{"formula": "In4IrCa", "sg": "Pmma, #51", "xc": "PBEsol, at 300 K with vibrations", "volume at 300 K with vibrations by PBEsol [Å³ per atom]": 22.96}
{"formula": "HgBaSe2", "sg": "Pnma, #62", "xc": "r2SCAN+rVV10", "hole mass in the heaviest direction [mₑ]": 3.45, "holes' distance to the next band at their edge [eV]": 0.26, "electrons' least distance to the next band, among the states near their edge [eV]": 0.37, "holes' least distance to the next band, among the states near their edge [eV]": 0.13, "distance from the electrons' edge to the other spin's [eV]": 0.00, "distance from the holes' edge to the other spin's [eV]": 0.00}
{"formula": "Bi2Ga2MgSe", "sg": "P63/mmc, #194", "xc": "HSE06 with spin-orbit coupling", "band gap by HSE06 with spin-orbit coupling [eV]": 0.00, "inversion energy by HSE06 (negative if inverted) [eV]": 0.10, "topological band gap by HSE06 [eV]": 0.00}
{"formula": "Cs2CuScI6", "sg": "Fm-3m", "xc": "a fit to the RPA's screening (on r2SCAN's bands)", "inverse range of the screening [Å⁻¹]": 1.16}
{"formula": "Al5Mo", "sg": "C2/m, #12", "xc": "r²SCAN", "volume [Å³ per atom]": 15.4, "experiment": "Al5Mo (R-3c): volume = 15.47 Å³/atom (diffraction)"}
{"formula": "AlZrPt2", "sg": "P63/mmc, #194", "xc": "linear response in PBEsol", "electron-phonon coupling λ": 0.39}
{"formula": "MgPtAs", "sg": "F-43m", "xc": "PBEsol", "density [g/cm³]": 8.85, "states at Fermi level [per eV per atom]": 0.44}
{"formula": "MnTc2Si", "sg": "Fm-3m, #225", "xc": "time-dependent LDA", "main peak of electron energy loss by TDDFT [eV]": 25.7}
{"formula": "AuLiNa", "sg": "Pnma, #62", "xc": "r²SCAN", "width of the clear window above the lowest plasmon [eV]": 0.00, "width of the hyperbolic range of photon energy [eV]": 0.00, "chroma C*": 20, "lightness L*": 89, "redness a*": -7, "yellowness b*": 19}
{"formula": "Rh2Ba6As", "sg": "P-31m, #162", "xc": "r²SCAN", "largest atomic moment [μB]": 0.05, "magnetisation [T]": 0.03, "size of the spin polarisation at Fermi level [%]": 4}
{"formula": "TaNa7As4", "sg": "P-43m, #215", "xc": "r2SCAN+rVV10", "lowest optical vibration at Γ [cm⁻¹]": 47, "top vibration frequency [cm⁻¹]": 270}
{"formula": "BiFeS", "sg": "P21/c", "case": "no spin", "xc": "r²SCAN", "density [g/cm³]": 9.27, "cohesive energy [eV/atom]": 3.39}
{"formula": "Pd3Mn3Ge2As", "sg": "P-62m, #189", "xc": "r2SCAN, from the Fermi surface", "mean plasma frequency [eV]": 3.71}
{"formula": "CdRbSb", "sg": "P4/nmm, #129", "xc": "r2SCAN+rVV10", "formation energy [eV per atom]": -0.51}
{"formula": "CuYBaS3", "sg": "Cmcm, #63", "xc": "r²SCAN", "density [g/cm³]": 4.61, "energy above competing phases [meV/atom]": -59, "cohesive energy [eV/atom]": 5.14}
{"formula": "Zr4C3H", "sg": "R-3m, #166", "xc": "time-dependent LDA", "main peak of electron energy loss by TDDFT [eV]": 20.0}
{"formula": "TaKSiO5", "sg": "Cm, #8", "xc": "HSE06", "computed least direct gap [eV]": 4.61, "computed band gap with spin-orbit coupling [eV]": 4.50}
{"formula": "Zn4TeI6", "sg": "F-43m, #216", "xc": "r²SCAN", "formation energy [eV per atom]": -0.67}
{"formula": "PdCa3Sr", "sg": "Aem2, #39", "xc": "r²SCAN", "width of the hyperbolic range of photon energy [eV]": 0.00, "chroma C*": 17, "lightness L*": 86, "redness a*": -1, "yellowness b*": 17, "least plasma energy over polarisations [eV]": 1.86}
{"formula": "Zr4Ca3BaO12", "sg": "R3, #146", "xc": "r²SCAN", "volume [Å³ per atom]": 13.5}
{"formula": "Ru3VC", "sg": "Pm-3m, #221", "xc": "r²SCAN", "computed band gap [eV]": 0.00}
{"formula": "Cs2TeO3", "sg": "P-3m1", "xc": "HSE06", "computed band gap [eV]": 4.68}
{"formula": "BiSb3O6", "sg": "P1", "xc": "r²SCAN", "electronic permittivity": 4.92}
{"formula": "NbO2(ClO2)", "sg": "P21", "xc": "r2SCAN+rVV10", "lowest optical vibration [cm⁻¹]": 60, "highest vibration at Γ, with the longitudinal shift [cm⁻¹]": 933, "total width of the hyperbolic ranges [cm⁻¹]": 648, "lowest polar vibration [cm⁻¹]": 60}